Calculated properties

alpha-GdC$_2$ / r²SCAN / unit-cell parameter a: 3.739 angstrom / cell length c: 6.275 angstrom; vs observed: a = 3.718, c = 6.275 Å (diffraction)
beta-brass (CuZn) (#221) / revTPSS / unit-cell parameter a: 2.901 angstrom; vs observed: a = 2.945 Å (CsCl type)
β-K$_3$AlF$_6$ (#87) / vdW-DF3-opt2 / unit-cell parameter a: 13.264 angstrom / cell length c: 8.574 angstrom
Mg1 S1 (#216) / vdW-DF2 / unit-cell parameter a: 5.739 angstrom; vs observed: a = 5.62 Å (zincblende)
Ca1 O4 W1 (#88) / BLYP / unit-cell parameter a: 5.361 angstrom / cell length c: 11.680 angstrom; vs observed: a = 5.242, c = 11.372 Å (scheelite, 298 K, X-ray diffraction)
CuFeS2 (I-42d) / optB86b-vdW / unit-cell parameter a: 5.223 angstrom / cell length c: 10.296 angstrom; vs observed: a = 5.281, c = 10.401 Å (chalcopyrite)
K1 Sb1 (#14) / AM05 / unit-cell parameter a: 7.211 angstrom / b lattice parameter: 7.010 angstrom / cell length c: 13.427 angstrom / interaxial angle β: 114.73 °; vs observed: a = 7.156, b = 6.917, c = 13.355 Å (diffraction, on the paper's own axes)
kagome Fe$_3$Sn$_2$ (#166) / r²SCAN / unit-cell parameter a: 5.333 angstrom / cell length c: 20.008 angstrom; vs observed: a = 5.344, c = 19.845 Å (rhombohedral)